Computed values

At the PBEsol level, VCr2O6 (P4_2/mnm, tetragonal) shows a net magnetic moment μ of 0.56 μB/atom.
At the SCAN level, Ta2NbCr3N6 (P31m, trigonal) shows a net magnetic moment μ of 0.38 μB/atom.
According to PBE, Fe2Pt3Ni (P2/m, monoclinic) has a net magnetic moment μ of 1.30 μB/atom.
At the PBEsol level, the (010) facet of marcasite CrSb2 (thickness t = 3.4 Å) (remark: not the ground state) shows a net magnetic moment μ of 1.38 μB/atom.
At the PBEsol level, CoAg (P4/mmm, tetragonal) shows a net magnetic moment μ of 0.87 μB/atom.
At the PBEsol level, the (110) facet of TiVFe2 (P4/mmm, tetragonal) (thickness t = 6.1 Å) shows a net magnetic moment μ of 0.03 μB/atom.
At the LDA level, CaRuO3 (I4/mcm, tetragonal) shows a net magnetic moment μ of 0.06 μB/atom.
According to r2SCAN, a (111) film of TiCo3 (about 8 Å thick) (remark: doubtful) has a net magnetic moment μ of 0.75 μB/atom.
According to r2SCAN, the (110) facet of Fe3Si (Fm-3m, cubic) (thickness t = 7.9 Å) has a net magnetic moment μ of 1.81 μB/atom.
According to PBE, VTaMoNbO8 (Cmm2, orthorhombic) (remark: doubtful) has a net magnetic moment μ of 0.18 μB/atom.
According to HSE06, the (001) facet of NiNbO4 (P2/c, monoclinic) (thickness t = 5.0 Å) has a net magnetic moment μ of 0.17 μB/atom.
At the PBEsol level, Ti3CrN4 (P4/mmm, tetragonal) shows a net magnetic moment μ of 0.27 μB/atom.
According to PBEsol, Cr3Fe4 (C2/m) has a net magnetic moment μ of 1.12 μB/atom.
According to PBEsol, the (0001) surface of MnFe2 (P-3m1) (7.1 Å film) (remark: doubtful) has a net magnetic moment μ of 1.11 μB/atom.
According to PW91, the (100) surface of FeCl2 (P42/mnm) (14.9 Å film) (remark: not the ground state) has a net magnetic moment μ of 1.33 μB/atom.
According to TPSS, fcc Co has a net magnetic moment μ of 1.68 μB/atom. Experiment gives Co (Fm-3m) a saturation moment per atom of 1.7 μB (fcc, bulk phase value).
At the r2SCAN level, the (110) facet of TiVGe4 (F222, orthorhombic) (thickness t = 8.5 Å) shows a net magnetic moment μ of 0.20 μB/atom.
According to rev-vdW-DF2, CrPt3Se8 (P2/m, monoclinic) has a net magnetic moment μ of 0.22 μB/atom.
At the PBE+D3(BJ) level, ReW3S6Se2 (P3m1) shows a net magnetic moment μ of 0.04 μB/atom.
At the PBE level, Ba2Ca2TiRuO8 (Amm2) shows a net magnetic moment μ of 0.14 μB/atom.
According to PBE, Na2MnTa3O8 (R3m, rhombohedral) has a net magnetic moment μ of 0.18 μB/atom.
According to PBEsol, the (110) surface of MnFe2Co (P4mm) (4.0 Å film) has a net magnetic moment μ of 2.76 μB/atom.
At the PBEsol level, CoCu (Pmmn, orthorhombic) shows a net magnetic moment μ of 0.78 μB/atom.
According to PBE, Rh3Ni2 (C2/m, monoclinic) has a net magnetic moment μ of 0.25 μB/atom.
According to PBE, the (110) facet of TiCoCu2 (Pmmm, orthorhombic) (thickness t = 8.7 Å) (remark: doubtful) has a net magnetic moment μ of 0.04 μB/atom.
At the WC level, the (100) facet of Fe2As (P4/nmm, tetragonal) (thickness t = 8.9 Å) shows a net magnetic moment μ of 1.25 μB/atom.
At the LDA level, the (001) facet of B20-type MnGe (thickness t = 6.9 Å) shows a net magnetic moment μ of 0.88 μB/atom.
According to rev-vdW-DF2, a 2D sheet of FePS3 (C2/m, monoclinic) (thickness 1 layer) has a net magnetic moment μ of 0.75 μB/atom.
At the PBE+D3(BJ) level, VSnS4 (P2/m, monoclinic) shows a net magnetic moment μ of 0.12 μB/atom.
According to LDA, Mn2SiGe (P21) has a net magnetic moment μ of 0.45 μB/atom. In experiments on MnSi0.5Ge0.5 (alloy, B20 cubic chiral, P213), the saturation moment per atom is 0.5 μB (high-field magnetization).
At the HSE06 level, the (11-20) facet of MnHgSeTe (P3m1, trigonal) (thickness t = 8.8 Å) (remark: not the ground state) shows a net magnetic moment μ of 1.25 μB/atom.
At the PBEsol level, the (100) surface of RhCo (C2/m) (4.2 Å film) shows a net magnetic moment μ of 1.32 μB/atom.